{"formula": "Ge2PbCl7F", "sg": "Cm", "xc": "r²SCAN+rVV10", "hole eff. mass (directional harmonic avg.) [m_0]": 1.784}
{"formula": "Ni2Si3V", "sg": "Ibam, no. 72", "xc": "PBEsol+DMFT", "largest screened d-shell local moment in the paramagnetic phase [μ_B]": 0.609, "largest instantaneous d-shell moment m_inst [μ_B]": 2.034, "mass enhancement factor": 1.449}
{"formula": "Ga2GeIr4SiSr4", "sg": "I4mm, no. 107", "xc": "r²SCAN+SOC", "density of states within about 0.4 eV of the Fermi energy [states/eV per atom]": 0.464}
{"formula": "Ti4AsSb2Bi", "sg": "P2/m", "case": "on the lattice of Sc4AsSb2Bi", "xc": "GGA-PBEsol", "mean nearest-neighbour (NN) spacing [Å]": 2.731, "⟨dNN⟩ (Ti site, 6-fold coordination) [Å]": 2.882}
{"formula": "Cd5PbS5Te", "sg": "P3m1, no. 156", "xc": "GGA-PBEsol", "crystallographic density Dx [g/cc]": 5.280, "mean nearest-neighbour (NN) spacing [Å]": 2.579, "lattice parameter a [Å]": 4.235, "c-axis lattice parameter [Å]": 21.40, "⟨dNN⟩ (Pb site, 4-fold coordination) [Å]": 2.817}
{"formula": "TiTaGe", "sg": "P4/nmm", "xc": "rSCAN", "remark": "doubtful: it includes the strain energy of another functional's geometry", "E_form [eV/atom]": -0.49}
{"formula": "Sc3InB2N6", "sg": "Amm2", "xc": "r²SCAN", "density of states within about 0.4 eV of the Fermi energy [states/eV per atom]": 0.081}
{"formula": "B6Co21Mn2", "sg": "Fm-3m, no. 225", "case": "(001) in-plane biaxial strain of +1.5%, no out-of-plane cell relaxation", "xc": "GGA-PBEsol", "net spin moment [Bohr magnetons per atom]": 0.91}
{"formula": "Ge7PbSeTe7", "sg": "Cm, no. 8", "case": "uniaxially strained by -4.5% along [100]", "xc": "GGA-PBEsol", "E_strain [meV per atom]": 2.635, "stress along the uniaxial loading direction (positive for tension) [GPa]": -1.166}
{"formula": "Ir6InAl", "sg": "P4/mmm", "xc": "GGA-PBEsol", "softest optical mode frequency at q = 0 (negative if unstable) [cm-1]": 69.56}
{"formula": "Al5NiRu4", "sg": "C2/m, no. 12", "case": "uniaxially strained by -1.5% along [010]", "xc": "PET-MAD-S 1.6 (machine-learned potential)", "atomic volume [Å³ per atom]": 12.9}
{"formula": "CeAsSb", "sg": "P4/nmm", "xc": "TM", "calculated VBM–CBM gap [eV]": 0.00}
{"formula": "F6NaRh", "sg": "R-3, no. 148", "case": "under biaxial strain of +0.5% in the (0001) plane", "xc": "r²SCAN", "c-axis lattice parameter [Å]": 14.60, "mean nearest-neighbour (NN) spacing [Å]": 1.921, "shortest Na nearest-neighbour distance [Å]": 2.267, "longest center-to-vertex distance in the Na coordination polyhedron [Å]": 2.267, "out-of-plane strain normal to (0001) [%]": -0.366, "experimental value": "unstrained F6NaRh (R-3): a = 5.24, c = 14.62 Å (powder XRD)"}
{"formula": "B3Ni2", "sg": "P6_3/mmc, no. 194", "xc": "MACE-MPA-0 (machine-learned potential)", "remark": "doubtful: it relaxed to a cell whose proportions differ from the given one's by over 8%", "arithmetic mean of the Voigt and Reuss shear moduli [GPa]": 46.76, "Hill Young's modulus EH [GPa]": 128.5, "c11 [GPa]": 171.3, "c12 [GPa]": 144.0, "c13 [GPa]": 174.1, "c33 [GPa]": 335.9}
{"formula": "CsHI2", "sg": "I4/mcm", "xc": "OFR2", "atomic volume [Å³ per atom]": 40.1}
{"formula": "Al4Ni3Ru2W", "sg": "P4mm, no. 99", "xc": "GGA-PBEsol", "reflectance at 589 nm [%]": 48.22, "refractive index n (λ = 589 nm)": 3.080, "imaginary part of the refractive index at 589 nm": 2.674, "refractive index n (λ = 193 nm)": 1.680, "imaginary part of the refractive index at 193 nm": 2.155}
{"formula": "CTe2 (carbon ditelluride)", "sg": "Pbcn, no. 60", "xc": "evGW0@r²SCAN", "calculated lowest direct bandgap [eV]": 2.169}
{"formula": "AgAu3In3Sb2", "sg": "I-4m2, no. 119", "case": "under biaxial strain of -3% in the (110) plane", "xc": "r²SCAN", "atomic volume [Å³ per atom]": 23.7}
{"formula": "AsCrOSi", "sg": "Pmmn, no. 59", "case": "parallel spin configuration", "xc": "PBEsol+SOC", "net spin moment [Bohr magnetons per atom]": 0.94}
{"formula": "Ag3Hf3Hg2MgTi3", "sg": "Cmm2, no. 35", "case": "uniaxial ε_[010] = +1%, ε⊥ = 0", "xc": "optPBE-vdW", "density of states within about 0.4 eV of the Fermi energy [states/eV per atom]": 0.673}
{"formula": "InMgNiPd", "sg": "F-43m, no. 216", "xc": "rSCAN", "E_form [eV/atom]": -0.43}
{"formula": "BiSbSe4", "sg": "C2/m", "xc": "DFT-LDA", "remark": "doubtful: it includes the strain energy of another functional's geometry", "E_form [eV/atom]": -0.20}
{"formula": "GePtW", "sg": "Pnma, no. 62", "xc": "AM05", "density of states within about 0.4 eV of the Fermi energy [states/eV per atom]": 0.638}
{"formula": "Pt4Rh3", "sg": "Immm, no. 71", "xc": "optB88-vdW", "density of states within about 0.2 eV of the Fermi energy [states/eV per atom]": 1.822}